formula	symmetry	case	theory	remark	theoretical band gap [eV]	measured
defect chalcopyrite CdIn₂Te₄	#82	structure from r2SCAN with the rVV10 vdW correction	G0W0@HSE06	-	1.99	band gap 1.15 eV (indirect)
alpha-MnS	Fm-3m	-	HSE06+D3	D3 may have made this false	2.75	-
tetragonal zircon BiVO4	I41/amd	-	HSE06, corrected for spin-orbit coupling	-	3.58	-
monoclinic Ba₃Ta₂Se₉	#14	-	B3LYP	it relaxed far from the starting structure	2.87	band gap 1.6 eV (monoclinic Ba3TM2Se9 type, powder, 298 K, UV-vis diffuse reflectance)
tetragonal La₂O₂Te	#139	-	HSE06+D3	-	2.89	-
wolframite-type MgWO4	P2/c	on the r2SCAN structure	G0W0@HSE06	-	5.73	band gap 4.06 eV (wolframite, monoclinic)
calcite-type GaBO₃	-	based on the r2SCAN crystal structure	HISS	-	7.52	-
YNiSb	F-43m	-	r²SCAN+rVV10	-	0.40	-
minium (Pb₃O₄)	-	based on the r2SCAN crystal structure	CAM-B3LYP	-	4.75	band gap 2.25 eV (red lead)
monoclinic NiP₂	-	-	PBE+U	-	0.55	optical gap 0.73 eV (298 K)
monoclinic NaVSi₂O₆	#15	-	HSEsol	-	3.19	-
CsBiGeS4	P21/c	on the r2SCAN+rVV10 structure	HSE06 with spin-orbit coupling	-	2.17	CsBiGeS4 (monoclinic): band gap 2.28 eV
columbite-type MgNb₂O₆	-	-	B3LYP	-	5.49	optical gap 4.2 eV (single crystal, 15 K, optical absorption edge)
VCl3	R-3	-	DFT (PBEsol)	-	0.00	VCl3 (R-3): band gap 2.08 eV (film, 1 layer, 4.3 K, scanning tunnelling spectroscopy)
vacancy-ordered double perovskite Rb₂TeBr₆	#225	structure from r2SCAN with the rVV10 vdW correction	evGW0	-	3.45	optical gap 2.19 eV (optical)
Ba6SbB3S12	P21/c	on the r2SCAN+rVV10 structure	r²SCANh	-	3.40	-
sillenite-type Bi₁₂GeO₂₀	-	based on the r2SCAN crystal structure	PBE0	-	4.32	optical gap 3.0 eV (approximate absorption edge)
cubic BaZrO₃	-	-	r²SCANh	-	4.58	band gap 5.3 eV (cubic perovskite)
chalcopyrite MnGeAs₂	-	based on the r2SCAN crystal structure	hybrid DFT (HSE06)	-	1.65	-
K2Au2SnS4	P-1	on the r2SCAN+rVV10 structure	HISS	-	3.10	band gap 2.78 eV
CoGa2O4	Imma	on the r2SCAN+U structure	G0W0@r²SCAN+U with spin-orbit coupling	-	2.68	CoGa2O4 (Fd-3m): optical gap 3.55 eV (single crystal, melt-grown bulk, ellipsometry)
monoclinic MnWO₄	#13	based on the r²SCAN + U crystal structure	r²SCAN0	-	4.44	-
Cs2Hg3S4	Ibam	on the r2SCAN+rVV10 structure	evGW0	-	3.47	optical gap 2.8 eV (roughly, at an unstated temperature)
TbVO4	I41/amd	-	DFT (r2SCAN)	4f levels left out	3.35	-
hexagonal CaZnOS	#186	based on the r2SCAN crystal structure	LC-ωPBE	-	9.03	band gap 3.7 eV (hexagonal)
orthorhombic Ba₂BiInS₅	#36	structure from r2SCAN with the rVV10 vdW correction	G0W0@r²SCAN, plus r²SCAN's shift by spin-orbit coupling	-	2.45	band gap 1.55 eV (UV-vis-NIR optical absorption)
orthorhombic NaBaP₃O₉	#19	-	PBE0	-	8.15	-
defect chalcopyrite ZnIn₂Te₄	-	structure from r2SCAN with the rVV10 vdW correction	G0W0@PBE	-	1.72	band gap 1.4 eV (roughly, a direct gap, at an unstated temperature, by optical absorption)
chalcopyrite CuAlS₂	-	based on the r2SCAN crystal structure	DD-r²SCANH with spin-orbit coupling	-	3.47	band gap 3.5 eV (chalcopyrite, 298 K)
wolframite-type MnMoO₄	-	-	r²SCAN+D4	-	1.17	-
yellow-phase CsSnI₃	#62	structure from r2SCAN with the rVV10 vdW correction	HISS	-	2.87	-
Ba2NiWO6	Fm-3m	-	HSE06+D3	-	4.60	band gap 3.2 eV (powder, UV-visible diffuse reflectance)